DFT results

When GaCoFeV (F-43m, #216) (+1.6% equibiaxial strain in (001), other strain components zero) is calculated with DFT-PBEsol, the total magnetic moment per atom is 0.24 μB per atom. When Al3PdTi2 (R-3m, #166) is calculated with WC, the total magnetic moment per atom is 0.26 μB per atom. We ran r2SCAN+rVV10 on GaFe8 (I4/mmm, #139) and found that its total magnetic moment per atom is 2.31 μB per atom. We ran DFT (LDA) on Mo2W2TiC5 (P3m1, #156) and found that its total magnetic moment per atom is 0.00 μB per atom. We ran vdW-DF on IrBa (R-3m, #166) (at 8 GPa) (remark: doubtful) and found that its total magnetic moment per atom is 0.00 μB per atom. We ran r2SCAN-L on CoFeCrSi (F-43m, #216) (remark: doubtful) and found that its total magnetic moment per atom is 0.74 μB per atom. Measurements on CoFeCrSi (alloy, Fm-3m) find a saturation moment per atom of 0.705 μB (saturation magnetization). When Cs2KCuF6 (Fm-3m) (-2.4% biaxial strain in the (111) plane) is calculated with PBEsol+D3(BJ), the total magnetic moment per atom is 0.20 μB per atom. We ran AM05 on IrMn3Hf2 (R-3m, #166) (ε_biax = -3% in the (11-20) plane) (remark: not the ground state) and found that its total magnetic moment per atom is 0.83 μB per atom. We ran DFT-PBEsol on Pt2TiSe4Te2 (P-3m1, #164) (+1% uniaxial strain parallel to [11-20]) and found that its total magnetic moment per atom is 0.03 μB per atom. When Pd3V (Pm-3m, #221) (+2.25% uniaxial strain parallel to [111]) is calculated with DFT-HSE06 (remark: not the ground state; doubtful), the total magnetic moment per atom is 0.54 μB per atom. When CoMnCrSi (F-43m, #216) is calculated with r2SCAN-L (remark: doubtful), the total magnetic moment per atom is 0.50 μB per atom. We ran PBEsol+SOC on Mg2Mn2SiGe (Imma) (remark: not the ground state) and found that its total magnetic moment per atom is 0.73 μB per atom. When VSnS2Se2 (P-3m1) (+2% biaxial strain in the (0001) plane) is calculated with rVV10, the total magnetic moment per atom is 0.18 μB per atom. We ran DFT (LDA) on VSe2 (R-3m) (on the lattice of TaSe2) and found that its total magnetic moment per atom is 0.27 μB per atom. When EuPd2Pt2Ag (Imm2) is calculated with HSEsol, the total magnetic moment per atom is 1.14 μB per atom. When ZnCr6Si (P4/mmm, #123) is calculated with DFT-r2SCAN (remark: doubtful), the total magnetic moment per atom is 0.75 μB per atom.